At the r²SCAN level, Zn4MgO5 in R-3m (-1.5% biaxial strain in the (0001) plane, other dimensions held) shows a calculated smallest direct gap of 2.176 eV. In experiments on Zn0.8Mg0.2O (alloy, Fm-3m), the smallest direct gap is 4.73 eV (film, abstract says band gap). At the GGA-PBEsol level, niobium monocarbide in P63/mmc shows an elastic constant C13 of 191.0 GPa, an elastic constant C33 of 613.9 GPa, an elastic constant C44 of 126.1 GPa, a Poisson's ratio (Hill average) of 0.277, a longitudinal speed of sound in a polycrystal of 8.119 km/s and a transverse speed of sound in a polycrystal of 4.511 km/s. Experiment gives NbC (fcc, Fm-3m) a Poisson's ratio of 0.21. At the LDA level, titanium monosilicide in Cmmm (+1.5% biaxial strain in the (001) plane) shows a density of states within about 0.2 eV of the Fermi level of 0.581 states/eV per atom, an energy relative to the unstrained cell of 3.673 meV/atom and a mean in-plane stress, positive in tension of 3.002 GPa. According to HSE06@PBE, TeSe5 in C2 has a calculated smallest direct gap of 0.651 eV.